DFT results

Pb2ZrSnSe6 [Cm], sheared by +0.75% between the [100] and [010] axes by PBE0@PBE → theoretical min. direct gap 2.271 eV
GeSi5N8 [Pm], uniaxially strained by +2% along [010] by r²SCAN → theoretical min. direct gap 4.649 eV
Al4Ga3As7 [R3m], R3m ordering, 29% unlike pairs by r²SCAN → theoretical min. direct gap 1.223 eV
indium oxide [Pbcn], ε_biax = -1.5% in the (100) plane, all other strains zero by vdW-DF-cx → theoretical min. direct gap 0.896 eV [measured: unstrained In2O3 (cubic, Ia-3): band gap 2.8 eV (direct)]
WMoS4 [Pmma] by HSE06@PBE → theoretical min. direct gap 1.996 eV [measured: Mo0.5W0.5S2 (alloy, 2H, P63/mmc): smallest direct gap 1.94 eV (80 K, reflectance spectroscopy)]
W2TeO9 [P-3m1] by HSE06@PBE → theoretical min. direct gap 3.690 eV
W3MoTe8 [P-6m2], uniaxially strained by +2.4% along [11-20] by HSE06@PBE → theoretical min. direct gap 1.348 eV
GeSi2 [P3m1], uniaxially strained by -3% along [0001] by GGA-PBEsol → theoretical min. direct gap 0.693 eV
strontium titanate [R3m], ε_biax = +2.25% in the (11-20) plane, all other strains zero by r²SCANh (remark: doubtful: the cells may differ in a second way, such as a distortion that only some of them made, so their differences needn't come from the stated change) → theoretical min. direct gap 4.151 eV [measured: unstrained SrTiO3 (cubic perovskite): smallest direct gap 3.75 eV (Γ-Γ)]
MgHgW2O8 [P2] by HSE06@PBE → theoretical min. direct gap 4.236 eV
Zn2SeTe [R3m], -3% biaxial strain in the (0001) plane by HSE06@PBE → theoretical min. direct gap 1.224 eV [measured: unstrained ZnSe0.5Te0.5 (alloy, F-43m): band gap 2.12 eV]
La3AgSnS7 [P6_3], in the La3AgGeS7 lattice by HSE06@PBE → theoretical min. direct gap 3.403 eV
GaAl3Sb4 [Amm2] by GGA-PBE → theoretical min. direct gap 0.554 eV
GaAlInB5N8 [Pm], (001)-plane biaxial strain: -0.75% by revPBE → theoretical min. direct gap 2.562 eV
Rb2SnF6 [P-3m1] by HSE06@PBE → theoretical min. direct gap 7.492 eV
2H-barium manganite [P6_3/mmc], AFM, alternating (0001) planes by GGA-PBEsol → theoretical min. direct gap 1.772 eV